We ran PET-OMat-S (machine-learned potential) on RhAl₃ intermetallic (Pm-3m) and found that its average volume per atom is 14.5 Å³/atom. When CdAs2O6 (P-31m) (at 6 GPa) is calculated with PET-OMat-S (machine-learned potential), the average volume per atom is 11.1 Å³/atom. As measured, CdAs2O6 (P-31m) at ambient pressure has a volume of 10.91 Å³/atom (293 K, diffraction).